Calculated properties

ZrW2TiSi4 (space group Pmm2), at 8 GPa by r²SCAN => DOS near EF (about ±0.2 eV) 0.353 states/eV per atom
Fe3PdB2 (space group Fmm2) by PET-OMat-S (machine-learned potential) => E_form -0.13 eV atom⁻¹
Fe2CoNi (space group P4/mmm) by GGA-PBEsol => softest optical mode frequency at q = 0 (negative if unstable) 191.4 1/cm
tetragonal SrLaFe2O6 (space group P4/mmm), spins antiparallel between neighbouring (001) planes by GGA-PBEsol => net spin moment 0.00 μB per atom
BiRuO3 (space group R3c) by optB86b-vdW => DOS near EF (about ±0.2 eV) 0.694 states/eV per atom
orthorhombic CdSSe4 (space group Pmn21), under uniaxial strain of +0.8% in the [100] direction by PBE+D3(BJ) => hole effective mass (harmonic mean over directions) 0.397 m0, E_strain 0.257 meV atom⁻¹, tension-positive uniaxial stress 0.375 GPa
hexagonal diamond Si (space group P63/mmc), biaxially strained by +4.5% in the (0001) plane by MACE-MPA-0 (machine-learned potential) (remark: without LO-TO splitting) => maximum zone-center phonon frequency (no LO-TO splitting) 399 1/cm; vs observed: unstrained Si (4-layer polytype, P63/mmc): highest zone-centre phonon = 516 cm⁻¹ (powder, Raman at room temperature)
alpha-Si3N4 (space group P31c), -1.5% biaxial strain in the (11-20) plane by HSE06@PBE => computed smallest direct gap 6.022 eV; vs observed: unstrained Si3N4 (P31c): optical gap = 5.6 eV (powder, diffuse reflectance edge)
PtNiSi2 (space group Pmc21), -3.6% uniaxial strain along [010] by GGA-PBEsol => cell volume per atom 13.2 Å^3/atom
monoclinic HfTa3C4 (space group C2/m), biaxially strained by +2% in the (100) plane by r²SCAN => DOS near EF (about ±0.2 eV) 0.296 states/eV per atom, E_strain 17.63 meV atom⁻¹, average of the two in-plane principal stresses (tension taken as positive) 12.06 GPa
PbFCl-type CaFCl, 2.5 GPa by GW (G0W0 from PBE) => computed smallest direct gap 8.908 eV
monoclinic NaOH (space group P21/m), biaxially strained by -1% in the (001) plane by GGA-PBEsol (remark: without LO-TO splitting) => maximum zone-center phonon frequency (no LO-TO splitting) 3674 1/cm
trigonal Al2PAs (space group P3m1) by GGA-PBE => hole effective mass (harmonic mean over directions) 0.364 m0
hexagonal HfRhGe (space group P-62m), +2% biaxial strain in (0001), no Poisson relaxation by r²SCAN => DOS near EF (about ±0.2 eV) 0.629 states/eV per atom, average of the two in-plane principal stresses (tension taken as positive) 7.471 GPa
HfSe2, 2D sheet by GGA-PBE => average two-dimensional elastic modulus E2D 69.93 N/m
InAuO (space group Cmme) by r2SCAN+D3(BJ) => cell volume per atom 19.8 Å^3/atom